First-principles data

We ran r2SCAN on CsTl3F4 (space group Cm) and found that its atomic volume is 24.0 A^3/atom.

When szomolnokite (FeSO₄·H₂O) is calculated with r2SCAN+U, the atomic volume is 10.2 A^3/atom. Experiment gives FeSO4·H2O (C2/c) a volume of 10.12 Å³/atom (diffraction).

When monoclinic LiNi₄O₈ (space group Cm) is calculated with r2SCAN, the atomic volume is 9.1 A^3/atom.

We ran r2SCAN on triclinic AgMgF₅ (space group P1̄) and found that its atomic volume is 13.3 A^3/atom.

When triclinic Th₂I₅BrCl₂ (space group P1) is calculated with r2SCAN+rVV10, the atomic volume is 35.2 A^3/atom.

We ran r2SCAN on monoclinic barium digermanide (space group C2) and found that its atomic volume is 31.0 A^3/atom. In experiments on BaGe2 (I41/amd), the volume is 27.93 Å³/atom (diffraction).

We ran r2SCAN on Co2AlSi2 (space group Cmcm) and found that its atomic volume is 12.1 A^3/atom.

We ran r2SCAN+rVV10 on tetragonal KRaGaTe₅ (space group I4/mcm) and found that its atomic volume is 35.2 A^3/atom.

When L12 Fe₃Ga is calculated with r2SCAN, the atomic volume is 12.1 A^3/atom. As measured, it has a volume of 12.45 Å³/atom (diffraction).

When NaMnVO4 (space group Pnma) is calculated with r2SCAN+U+rVV10, the atomic volume is 12.2 A^3/atom. As measured, NaMnVO4 (Pnma) has a volume of 12.49 Å³/atom (293 K, diffraction).

When monoclinic MgNiP₂O₇ (space group C2) is calculated with r2SCAN+U, the atomic volume is 10.6 A^3/atom.

When monoclinic ZnBe₂N₂ (space group C2/m) is calculated with r2SCANh, the atomic volume is 8.2 A^3/atom.

We ran r2SCAN+U on rhombohedral BaNiRh₃O₈ (space group R3̄m) and found that its atomic volume is 15.2 A^3/atom.

When monoclinic BFO (space group P2/c) is calculated with r2SCAN, the atomic volume is 16.2 A^3/atom. Measurements on BiFeO3 (R3c) find a volume of 12.48 Å³/atom (diffraction).

When RaS·8H2O (space group Amm2) is calculated with r2SCAN+rVV10, the atomic volume is 8.3 A^3/atom.

We ran r2SCAN+rVV10 on tetragonal SrAgSeF (space group P4/nmm) and found that its atomic volume is 19.8 A^3/atom.

When tetragonal barium carbonate (space group I4₁) is calculated with HSE06, the atomic volume is 15.2 A^3/atom. As measured, BaCO3 (Pnma) has a volume of 15.19 Å³/atom (diffraction).

We ran r2SCAN on monoclinic SrCrSi₂O₆ (space group C2/c) and found that its atomic volume is 12.1 A^3/atom.

We ran vdW-DF-cx on trigonal Bi₄SnTe₇ (space group P3̄m1) and found that its atomic volume is 33.5 A^3/atom.

When monoclinic BaFeO₃ (space group C2/m) is calculated with r2SCAN+U, the atomic volume is 13.4 A^3/atom. When BaFeO3 (R3m) is measured, the volume is 13.08 Å³/atom (293 K, diffraction).

We ran r2SCAN+U+rVV10 on rhombohedral MnHfCl₆ (space group R3̄) and found that its atomic volume is 23.7 A^3/atom.

When boehmite (aluminium oxyhydroxide) (space group Cmc2₁) is calculated with r2SCAN, the atomic volume is 8.0 A^3/atom. Experiment gives it a volume of 8.16 Å³/atom (diffraction).

We ran r2SCAN+U on monoclinic FeGa₂CrO₆ (space group Pc) and found that its atomic volume is 9.8 A^3/atom.

We ran PBE on trigonal anhydrous borax (space group P312) and found that its atomic volume is 9.7 A^3/atom. Experimentally, Na2B4O7 (P-1) has a volume of 11.34 Å³/atom (298 K, diffraction).